First-principles data

With r²SCAN, we obtain for M'-yttrium tantalate a formation energy of -3.60 eV per atom. As measured, YTaO4 (P2/c) has a formation enthalpy of -2067 kJ/mol (M' monoclinic, powder, 298 K, oxide melt solution calorimetry with literature oxide enthalpies).
Calculations on a (100)-oriented Ag2CaGaS4 surface (I-42m, tetragonal) (film thickness 13.6 Å) with GGA-PBEsol yield a density of states within about 0.2 eV of the Fermi level of 0.374 states/eV per atom.
With LDA, we obtain for a neutral antimony-site vacancy in SSb2Sc3 (P-3m1, trigonal) (24-atom simulation cell, with respect to the elemental phases) (remark: doubtful: it includes the strain energy of another functional's geometry) a formation energy of 3.14 eV.
Calculations on iron replacing nickel (next to 6 Co and 6 Ni) in Co2Ni3Pt2 (R-3m, rhombohedral) (doped with 16.7% iron) with r²SCAN yield a density of states within about 0.4 eV of the Fermi level of 0.956 states/eV per atom, a spin polarisation near the Fermi level of -67.72 %, a net spin moment of the cell of 15.66 μB and a largest spin moment on one atom of 2.984 μB.
Calculations on Ag substituting for Zn (5-fold site) in BaPtZn3 (I4mm) (1 in 15) with r²SCAN yield a lattice constant a of 4.474 Å, a lattice constant c of 10.75 Å, a mean distance from the doped site to its 5 nearest neighbours of 2.758 Å and a change in volume per atom of 0.902 %.
With r²SCAN, we obtain for Cu substituting for Al in gamma-TiAl (P4/mmm) (1 in 16) a density of states within about 0.4 eV of the Fermi level of 0.838 states/eV per atom.
Calculations on a neutral nickel-site vacancy in Al4CuNi (P-3m1, trigonal) (24-atom simulation cell, with respect to the elemental phases) with r2SCAN-L (remark: doubtful: it includes the strain energy of another functional's geometry) yield a formation energy of 1.52 eV.
Calculations on hafnium replacing titanium (site 3 of 3) in O8SiTi3 (Pm, monoclinic) (1/6 substitution) with r2SCAN50 yield a calculated widest gap near the Fermi level of 7.946 eV and a calculated gap between filled and empty levels of 7.946 eV.
Calculations on a (010)-oriented ordered Mg0.25Zn0.75S surface (Cm, monoclinic) (film thickness 5.8 Å) with GGA-PBEsol yield an ionization potential of 6.19 eV.
With GGA-PBEsol, we obtain for vanadium replacing hafnium in Hf2IrNi3Si4 (P-4m2, tetragonal) (1/8 substitution) a substitution energy of 2.17 eV.
With PBEsol+D3, we obtain for Al substituting for Zn (site 2 of 2) in MgHgZn2Te4 (R3m) (1 in 8) (remark: doubtful: it includes the strain energy of another functional's geometry) a substitution energy of 0.60 eV.
With HSE12s, we obtain for manganese replacing copper in Ca2Cu2Y (P4/mbm, tetragonal) (1/12 substitution) (remark: doubtful) a net spin moment of the cell of 4.603 μB.
Calculations on the (110) surface of TiNi2Ga (P4/mmm) (4.3 Å film) with r²SCAN yield a surface energy of 1.34 J/m².
With SevenNet-0 (machine-learned potential), we obtain for a (001)-oriented La2NiS surface (Cmcm, orthorhombic) (film thickness 8.2 Å) a surface energy of 0.86 J/m².
Calculations on PbCd3Se2TeS (Fmm2) with TASK yield a calculated band gap of 2.01 eV.
Calculations on a (010)-oriented As2Ca surface (Pnma, orthorhombic) (film thickness 3.8 Å) with HSE yield an electron affinity of 3.92 eV.
Calculations on Ge5Si6Sn (P1, triclinic) with GFN1-xTB (tight binding) (remark: doubtful: the cell and its end members may not have kept one structure) yield an energy of mixing from SiGe and SnSi in the P21 structure of -1.331 meV/atom.
With r2SCAN+D3(BJ)-ATM, we obtain for a neutral oxygen-site vacancy in yttrium monoxide (R-3m, rhombohedral) (28-atom simulation cell, Y-rich chemical potentials) a formation energy of 0.67 eV.
Calculations on manganese replacing copper (site 3 of 3) in Cu5Pt2Zn (Pbam, orthorhombic) (1/20 substitution) with vdW-DF2 yield a density of states within about 0.4 eV of the Fermi level of 0.243 states/eV per atom, a spin polarisation near the Fermi level of -7.84 %, a net spin moment of the cell of 4.334 μB and a largest spin moment on one atom of 3.655 μB.
With r²SCAN, we obtain for iron replacing manganese in a sheet of CoMn2O6 (1/8 substitution) a lattice constant a of 4.897 Å, a height between the outermost atoms of 1.897 Å, a mean distance from the doped site to its 6 nearest neighbours of 1.862 Å and a change in area per atom of -0.335 %.
Calculations on a (100)-oriented NbO5V surface (P4/nmm, tetragonal) (film thickness 16.9 Å) with optPBE-vdW yield an electron affinity of 5.85 eV.
With GGA-PBEsol, we obtain for AlMn8Ti3 (P3m1, trigonal) a density of states within about 0.4 eV of the Fermi level of 1.132 states/eV per atom.
With r²SCAN, we obtain for MoTa7 (P4/mmm, tetragonal) a density of states within about 0.4 eV of the Fermi level of 1.154 states/eV per atom.
Calculations on a (10-10)-oriented Ag3In2La surface (P63/mmc, hexagonal) (film thickness 12.4 Å) with r²SCAN yield a surface energy of 0.87 J/m².